Calculated properties

* NiBaF4 (#36): GGA-PBEsol volume 14 Å³/atom; vs experiment: volume 14.59 Å³/atom (296 K, diffraction)